How well do first-principles methods describe K2MgWO2(PO4)2 (P1)?

### Volume
| source | value | notes |
|---|---|---|
| r²SCAN | 14.13 Å³/atom | calculated |
| measured | 14.05 Å³/atom | 293 K, diffraction |